* lutetium oxide (Lu2O3) (#167), (0001) facet, 9.8 Å thick layer: mTASK VBM depth below vacuum 2.87 eV
* HfSn2GeO8 (#65), (010) facet, 10.0 Å thick layer: HSE06 surface energy 1.22 J/m2
* barium palladium copper silicide (BaPdCuSi) (#160), (11-20) facet, 6.3 Å thick layer: r2SCAN average DOS within approximately ±0.2 eV of the Fermi level 0.516 states/eV per atom
* intermetallic Mg8Ga (#139), Si substitutional on Ga (SiGa), 1 of 8 replaced: PBEsol average DOS within approximately ±0.4 eV of the Fermi level 0.389 states/eV per atom
* intermetallic Mn2Ni10AlGa3 (#38): MACE-MPA-0 (machine-learned potential) polycrystalline shear modulus in the Voigt-Reuss-Hill approximation 56.22 GPa, E_VRH 151.0 GPa, Γ-point frequency of the computational cell's topmost phonon branch 335.3 1/cm, ΔE_mix vs. I4/mmm MnNi5Ga2 and I4/mmm MnNi5Al2 -0.003 meV/atom, VRH Poisson's ratio 0.343, longitudinal sound velocity vl (polycrystalline) 5.382 km s⁻¹
* SiGe (#44), S substitutional on Ge (SGe) (next to 4 Si), 1 of 16 replaced: PET-MAD-S 1.6 (machine-learned potential) substitution energy 1.49 eV
* Sc4RhCu2Ga (R-3m), (10-10) surface, 4.0 Å film: SG4 average DOS within approximately ±0.2 eV of the Fermi level 1.048 states/eV per atom
* lead mercury fluoride (Pb2HgF6) (#71), (100) facet, 8.2 Å thick layer: r2SCAN+rVV10 (remark: doubtful: it includes the strain energy of another functional's geometry) surface energy 0.39 J/m2
* vanadium tungsten silicide (VW2Si6) (#21), (001) facet, 6.4 Å thick layer: optB88-vdW (remark: doubtful: it includes the strain energy of another functional's geometry) surface energy 2.18 J/m2
* MgYCu2 (Fm-3m), (110) surface, 11.6 Å film: PBEsol average DOS within approximately ±0.2 eV of the Fermi level 0.781 states/eV per atom
* Bi4Si3O12 (I-43d), V substituting for Si, 1 in 6: r2SCAN+D3(BJ)-ATM theoretical widest gap in the density of states around EF 2.227 eV, theoretical HOMO-LUMO energy gap ΔEHL 1.066 eV; vs measured: undoped Bi4Si3O12 (I-43d): optical gap 4.35 eV (single crystal, transmission cut-off wavelength)
* Al3B2As5 (R3m), (11-20) surface, 7.5 Å film: mTASK VBM depth below vacuum 5.34 eV
* nickel silicide (Ni2Si) (#189): r2SCAN+rVV10 E_form -0.54 eV atom⁻¹; vs measured: Ni2Si (anti-PbCl2 type, low-temperature form, Pnma): formation enthalpy -132 kJ/mol (298 K)
* tantalum molybdenum carbide (Ta6MoC7) (#12), Sc substitutional on Ta (ScTa) (site 1 of 3), 1 of 18 replaced: HSE06 (remark: doubtful: the cell isn't fully relaxed) substitution energy -0.89 eV
* Ba2Au5SbAs2 (#115): HSE06 (remark: doubtful: it includes the strain energy of another functional's geometry) ΔE_mix vs. P-4m2 Ba2Au5As3 and P-4m2 Ba2Au5Sb3 24.65 meV/atom
* CdGeN2 (#122), (110) facet, 6.9 Å thick layer: PBEsol theoretical direct gap Eg,dir 1.264 eV
* intermetallic NiCu5Al4 (#8), (010) facet, 4.1 Å thick layer: WC average DOS within approximately ±0.2 eV of the Fermi level 0.487 states/eV per atom
* Hf2TiSSe5 (#156), neutral S-site vacancy (VS), 36-site supercell: HSE12s+SOC theoretical HOMO-LUMO energy gap ΔEHL 0.000 eV
* intermetallic Mg4Au2Ag3 (#164), Pd substitutional on Ag (PdAg) (14-fold site), 1 of 12 replaced: PBEsol substitution energy -0.56 eV
* Zr6C2NSe3 (C2/m), I substituting for Se (site 1 of 2), 1 in 9: r2SCAN unit-cell edge length a 6.062 Å, lattice parameter b 10.51 Å, unit cell dimension c 6.633 Å, average bond length at the dopant site (6 nearest neighbors) 2.941 Å, per-atom volume change ΔV/V0 1.613 %
* MgHf4Zr5 (P4/mmm), (101) surface, 9.3 Å film: r2SCAN average nearest-neighbour interatomic distance 3.054 Å, slab thickness d between the centres of the outermost atoms 8.477 Å, shortest interatomic distance d_min 2.974 Å
* Si2C (#10), neutral C self-interstitial (C_i), 24-site supercell: LDA average DOS within approximately ±0.4 eV of the Fermi level 0.157 states/eV per atom
* MgZr2In (P4/mmm), Zn substituting for In, 1 in 8: GAM average DOS within approximately ±0.4 eV of the Fermi level 0.892 states/eV per atom
* barium titanium tantalum oxide (Ba2TiTaO6) (#225), Mo substitutional on Ta (MoTa), 1 of 4 replaced: HSE06 (remark: doubtful) spin polarisation of the electronic states near the Fermi level 90.82 %, net spin magnetic moment per cell 5 μ_B